Calculated properties

HSE06 hybrid DFT predicts that a substitutional mercury impurity at the zinc site in wurtzite-kesterite Ag2ZnSiS4 (1 of 4 replaced) has a calculated largest eigenvalue gap in the neighborhood of the Fermi level of 2.681 eV and a calculated gap between the highest occupied and lowest unoccupied levels of 2.681 eV. In the lab, undoped Ag2ZnSiS4 (Pc) shows an optical gap of 3.28 eV (at an unstated temperature, by diffuse reflectance spectroscopy).
DFT-LDA predicts that a substitutional chlorine impurity at the arsenic site in chalcopyrite cadmium silicon arsenide (space group I-42d) (1 of 16 replaced) has a calculated largest eigenvalue gap in the neighborhood of the Fermi level of 0.384 eV and a calculated gap between the highest occupied and lowest unoccupied levels of 0.384 eV. In experiments on undoped CdSiAs2 (chalcopyrite, I-42d), the band gap is 1.6 eV (298 K).
r2SCANh gives a neutral lanthanum vacancy defect in LaCuO3 (space group P2_1/c) (40-site supercell) (remark: doubtful) a calculated largest eigenvalue gap in the neighborhood of the Fermi level of 0.861 eV.
GGA-PBEsol predicts that Mg3Zn4O7 (space group Imm2) has a calculated largest eigenvalue gap in the neighborhood of the Fermi level of 1.547 eV and a calculated gap between the highest occupied and lowest unoccupied levels of 1.547 eV.